rev-vdW-DF2 run on TaWTe4 (P-6m2) (remark: doubtful) finished: density = 9.144 g/cm³
MACE-MPA-0+D3(BJ) (machine-learned potential) run on cubic InCuCs₂I₆ (Fm3̄m), under 2 GPa (remark: without LO-TO splitting) finished: highest zone-center phonon frequency = 146 cm-1
DFT (PBEsol) run on ThSi (P63/mmc) finished: theoretical band gap = 0.00 eV
DFT (PBEsol) run on hexagonal CoMoGe (P6̄2m), same cell size and shape as TiCoGe finished: mean distance to the nearest neighbour = 2.425 Å, mean distance from the Mo site to its 15 nearest neighbours = 2.849 Å
DFT (PBEsol) run on 2H-CoBaO₃ (P6₃/mmc), (0001) biaxial strain, ε = -1% finished: strain normal to the (0001) plane = 0.286 %
DFT (PBEsol) run on 4H-ZnS finished: formation energy = -0.82 eV/atom; vs experimental value: ZnS (sphalerite, F-43m): formation enthalpy -206 kJ/mol (298 K)
rev-vdW-DF2 run on hexagonal MoTaS₄ (P6̄m2), (0001) biaxial strain, ε = +0.75% finished: lattice constant a = 3.271 Å, lattice constant c = 12.21 Å, density = 5.948 g/cm³, mean distance to the nearest neighbour = 2.449 Å, shortest distance from Ta to its first shell of neighbours = 2.465 Å, longest distance from Ta to its first shell of neighbours = 2.465 Å
rev-vdW-DF2 run on AlB4N5 (Cm), at 4 GPa finished: theoretical band gap = 1.81 eV
DFT-LDA run on trigonal Nb₂S₃Se (P3m1) finished: density of states within about 0.2 eV of the Fermi level = 0.885 states/eV per atom
DFT (PBE) run on monoclinic Bi₄CdZnO₁₂ (Pm), (100) biaxial strain, ε = +0.8% finished: energy relative to the unstrained cell = 0.686 meV/atom, mean in-plane stress, positive in tension = 1.176 GPa
SevenNet-0 (machine-learned potential) run on orthorhombic Nb₂WHf₂N₅ (Immm) finished: formation energy = -1.07 eV/atom
DFT (r2SCAN) run on laurite (RuS₂), (001) biaxial strain, ε = +0.75% finished: energy relative to the unstrained cell = 2.198 meV/atom, mean in-plane stress, positive in tension = 3.370 GPa
DFT (PBE) run on monoclinic VTiO₄ (Cm), +2% uniaxial deformation along [010] finished: volume = 12.0 Å³/atom
DFT (PBEsol) run on tetragonal Ni₆Fe₅Mn (P4/mmm), (001) biaxial strain, ε = -2% finished: strain normal to the (001) plane = 1.869 %
DFT-LDA run on cubic TlCsBr₃ (Fm3̄m) finished: formation energy = -1.36 eV/atom
PBE+rVV10L run on TlAlPAs (Pmm2), at 1 GPa finished: theoretical band gap = 0.00 eV
rev-vdW-DF2 run on MoTiTe₄, 2D sheet, -1% uniaxial strain along the shortest lattice vector (remark: doubtful) finished: work function = 5.08 eV
PBE+D3(BJ) run on hexagonal Ga₂SeS (P6̄m2), uniaxially strained by -2.4% along [112̄0], zero transverse strain finished: energy relative to the unstrained cell = 4.805 meV/atom, uniaxial stress, positive in tension = -2.619 GPa
WC run on 15R-SiC finished: hole mass (harmonic mean over directions) = 0.624 m_e; vs experimental value: SiC (phase not stated): hole mass 1 m_e
PBE+rVV10L run on monoclinic Ti₂HfPb₃O₉ (Cm) finished: mean electron effective mass = 0.83 m_e
DFT (PBE) run on LaAlO3 (Imma) finished: theoretical smallest direct gap = 3.900 eV; vs experimental value: LaAlO3 (R-3c): band gap 5.6 eV (single crystal, optical measurement)
MACE-MPA-0 (machine-learned potential) run on C11b NbSi₂ finished: shear modulus (Hill average) = 101.1 GPa, Young's modulus (Hill average) = 252.2 GPa, elastic constant C11 = 219.7 GPa, elastic constant C12 = 129.8 GPa, elastic constant C13 = 103.2 GPa, elastic constant C33 = 429.4 GPa; vs experimental value: NbSi2 (P6222): shear modulus 153.2 GPa (single crystal, resonant ultrasound spectroscopy), Young's modulus 362.8 GPa
DFT (PBE) run on Pb6SSe4Te (P-6m2) finished: hole mass (harmonic mean over directions) = 0.381 m_e
DFT-LDA run on orthorhombic AlZrB₄ (Pmmm) finished: lowest optical phonon at the zone centre (negative if imaginary) = 157.3 cm⁻¹